Within HSE06, a (11-20)-oriented slab of KNaGe<sub>2</sub>As<sub>2</sub> (~8 Å thick, outermost Na replaced by Ag) (remark: doubtful: the cells may differ in a second way, such as a distortion that only some of them made, so their differences needn't come from the stated change) is found to have an electron affinity χ of 2.6 eV. Within HSE12s+SOC, a neutral indium-on-aluminum antisite (In<sub>Al</sub>) in In<sub>2</sub>AlP<sub>3</sub> (space group C222<sub>1</sub>) (cell size N<sub>atoms</sub> = 24) is found to have a computed largest eigenvalue gap in the neighborhood of the Fermi level of 2.108 eV and a computed energy separation between the highest filled and lowest empty states of 2.108 eV. Within HISS, a (001)-oriented slab of CsHg<sub>2</sub>GaSe<sub>4</sub> (approximately 9 Å thick, indexed in the ordered unit cell, with Cd on the outermost Hg sites) is found to have a computed E<sub>g</sub> of 3.0 eV. A neutral selenium interstitial (Se<sub>i</sub>) in PtPd<sub>3</sub>Se<sub>8</sub> (space group C2/m) (cell size N<sub>atoms</sub> = 36) was studied in OFR2, where its density of electronic states g(E) within roughly 0.4 eV on either side of the Fermi level equals 0.397 states/eV per atom. Within GAM, CsInBr3 (space group R-3) is found to have a computed E<sub>g</sub> (direct) of 1.281 eV. A 2D sheet of ordered InSe<sub>0.75</sub>S<sub>0.25</sub> (space group P2/m) (number of layers: 1) was studied in HSE12s (remark: doubtful), where its electron affinity χ equals 4.2 eV. The (100) face of dicobalt germanide (space group Pnma) (9.9-Å-thick slab) was studied in HSE06 (remark: doubtful: it includes the strain energy of another functional's geometry), where its surface energy equals 0.7 J/m2. Rb<sub>2</sub>PtC<sub>6</sub>N<sub>6</sub> (space group P-31m) was studied in PBEsol, where its theoretical density equals 2.493 g/cm³, its average nearest-neighbor distance ⟨d<sub>NN</sub>⟩ equals 1.466 Å, its cell length a equals 7.729 Å, its unit cell dimension c equals 6.724 Å and its average bond length from Rb to its 6 closest atoms equals 2.989 Å. Within MACE-MPA-0 (machine-learned potential), FeCu<sub>4</sub>SeS<sub>3</sub> (space group Cm) is found to have a ΔE<sub>f</sub> of -0.2 eV/atom. Within r2SCAN, the (0001) surface of Ru2Co5 (space group R-3m) (14.2 Å film) is found to have a surface energy of 2.4 J/m2. The (100) face of V<sub>2</sub>MoO<sub>6</sub> (space group P4<sub>2</sub>/mnm) (9.3-Å-thick slab) was studied in HSE06 (remark: doubtful), where its computed E<sub>g</sub> equals 0.7 eV. The (100) face of ZrTa<sub>2</sub>WC<sub>4</sub> (space group I-4m2) (6.7-Å-thick slab) was studied in HSE06, where its computed E<sub>g</sub> equals 0.0 eV. Within optB88-vdW, the (10-10) face of Ca<sub>2</sub>Pd<sub>6</sub>Sb<sub>3</sub> (space group P-62m) (19.7-Å-thick slab) (remark: doubtful) is found to have a density of electronic states g(E) within roughly 0.2 eV on either side of the Fermi level of 0.388 states/eV per atom. Within HSE06, Ba<sub>4</sub>CuAu<sub>3</sub>As<sub>4</sub> (space group Imm2) is found to have a computed E<sub>g</sub> of 0.0 eV. Within r2SCAN, Cd2SnO4 (space group Pbam) is found to have a volume per atom of 13 Å³/atom. In experiments on it, the volume is 12.51 Å³/atom (diffraction). Within r2SCAN, a neutral missing vanadium atom (Va<sub>V</sub>) in VRuFePt (space group Pmmm) (cell size N<sub>atoms</sub> = 32) (remark: doubtful) is found to have a density of electronic states g(E) within roughly 0.4 eV on either side of the Fermi level of 0.792 states/eV per atom, a spin polarization near the Fermi level of -38.67 %, a total spin magnetic moment of the cell of 23.33 Bohr magnetons and a maximum local spin moment of 3.232 Bohr magnetons. Within HLE17, AlSnS<sub>2</sub> (space group R-3m) is found to have a density of electronic states g(E) within roughly 0.4 eV on either side of the Fermi level of 0.177 states/eV per atom. The (11-20) face of Ga<sub>2</sub>BP<sub>3</sub> (space group P3m1) (5.4-Å-thick slab) was studied in r²SCAN+D3(BJ)-ATM, where its IP equals 5.3 eV. A mercury substitutional on gold (Hg<sub>Au</sub>) (next to 4 Ag and 8 Au) in Au<sub>5</sub>Ag<sub>4</sub> (space group I4/mmm) (substituted fraction x = 1/15) was studied in PBEsol, where its density of electronic states g(E) within roughly 0.4 eV on either side of the Fermi level equals 0.298 states/eV per atom. Within HSE06, Ag<sub>2</sub>HgGeTeSSe<sub>2</sub> (space group P1) (remark: doubtful: it includes the strain energy of another functional's geometry) is found to have an energy relative to the composition-weighted average of Ag<sub>2</sub>HgGeS<sub>2</sub>Se<sub>2</sub> and Ag<sub>2</sub>HgGeTe<sub>2</sub>Se<sub>2</sub> in their C2 forms of 7.880 meV per atom. Within r2SCAN, a neutral P vacancy (site 7 of 8) in InGaP2 (space group R3m) (48-atom cell) is found to have a mean radial shift ⟨Δr⟩ of the defect's first neighbours (negative if inward) of -0.111 Å and a maximum change in position of a host atom of 0.699 Å. A neutral missing sulfur atom (V<sub>S</sub>) (next to 2 Ta and 1 W) in TaWS<sub>4</sub> (space group Pmmn) (cell size N<sub>atoms</sub> = 24) was studied in rev-vdW-DF2, where its density of electronic states g(E) within roughly 0.4 eV on either side of the Fermi level equals 0.400 states/eV per atom. Within MS-PBEl, the (010) surface of TiMoTaC3 (space group C2/m) (9.3 Å film) (remark: doubtful: it includes the strain energy of another functional's geometry) is found to have a surface energy of 3.3 J/m2. Within r2SCAN, the (100) face of BaZn<sub>2</sub>Bi<sub>2</sub> (space group I4/mmm) (10.0-Å-thick slab) is found to have a density of electronic states g(E) within roughly 0.2 eV on either side of the Fermi level of 0.203 states/eV per atom.